GGA-PBEsol predicts that CdZnMn4O8 (space group No. 22) has a me* of 0.92 m_e.

GGA-PBE gives Ga2AlSbAs2 (space group P3m1) a volume of 25.7 Å³ per atom.

revTPSS gives La2NiZnSb4 (space group No. 115) (ε_biax = -1.6% in the (110) plane) a density of states N(E) averaged over approximately EF ± 0.2 eV of 0.310 states/eV per atom.

GFN1-xTB (tight binding) predicts that ordered Ga0.5Al0.5P (space group No. 8) (uniaxial [010] strain of -1.2%) has a strain-induced change in total energy of 1.048 meV/atom and a uniaxial stress (tension positive) of -1.284 GPa.

rigid-ion Morse (force field) predicts that Ruddlesden-Popper strontium orthostannate (space group No. 139) (ε_biax = +1.2% in the (100) plane) (remark: without LO-TO splitting) has a maximum zone-center phonon frequency (no LO-TO splitting) of 767 cm-1.

RPBE gives Ga4Al2P5As (space group Cm) (-2% biaxial strain in the (001) plane) a hole effective mass mh* harmonically averaged over directions of 0.301 m_e, a strain-induced change in total energy of 8.215 meV/atom and a mean in-plane normal stress in the tension-positive convention of -3.004 GPa.

r²SCAN gives HfMo2C2Si (space group No. 156) (remark: doubtful: it includes the strain energy of another functional's geometry) a ΔEf of -0.22 eV/atom.

GFN1-xTB (tight binding) gives α-Ga4GeO8 (ε_biax = +1% in the (010) plane) a volume of 11.7 Å³ per atom. Experimentally, unstrained Ga4GeO8 (C2/m) has a volume of 10.84 Å³/atom (diffraction).

GGA-PBE gives CdSnN2 (space group R3m) a density of states N(E) averaged over approximately EF ± 0.2 eV of 0.152 states/eV per atom and a Fermi-surface average of vF of 1.920 10⁵ m/s.

MS2 predicts that Sr2NF (strontium nitride fluoride) (space group No. 166) has a calculated Eg^dir of 1.683 eV.

DFT-LDA predicts that Al4NPAs2 (space group No. 25) (remark: doubtful: it includes the strain energy of another functional's geometry) has a ΔEf of -0.05 eV/atom.

GGA-PBEsol predicts that CoCu (space group No. 59) has a product of resistivity and electron mean free path, averaged over directions of 7.045 10⁻¹⁶ Ω m², an isotropic Poisson ratio (VRH) of 0.319, a polycrystalline longitudinal elastic wave velocity vl of 5.646 km/s, a shear sound speed (polycrystalline) of 2.911 km/s and a θD^el of 438.5 K.

SevenNet-0 (machine-learned potential) predicts that Ga4PAsSb2 (space group No. 8) has a volume of 25.7 Å³ per atom.

GGA-PBEsol predicts that cubic potassium hexabromostannate (space group No. 225) has a volume of 32.3 Å³ per atom.

GGA-PBE predicts that ordered HgS0.5Se0.5 (space group No. 156) (uniaxial [0001] strain of +0.5%) has a strain-induced change in total energy of 0.125 meV/atom and a uniaxial stress (tension positive) of 0.282 GPa.

GGA-PBEsol gives HfSiO4 (hafnium silicate) (space group No. 216) (remark: doubtful) a hole effective mass mh* harmonically averaged over directions of 1.800 m_e.